First-principles data

When B5N3PAs in Imm2 (strained +1.5% in shear between [001] and [100]) is calculated with GW (G0W0 from HSE06), the computed E_g is 1.6 eV. When KGaAsH in P3m1 is calculated with PET-OMAD-S (machine-learned potential), the E_form is -0.4 eV/atom. Measurements on AgGaSSe (alloy, I-42d) find a band gap of 2.33 eV (nanostructure, UV-vis absorption edge extrapolation). We ran evGW0@PBEsol on AgGaSSe in I2_12_12_1 and found that its computed E_g is 1.6 eV. We ran rVV10 on Pt3TeS5 in Cm and found that its average DOS within approximately ±0.4 eV of the Fermi level is 0.212 states/eV per atom.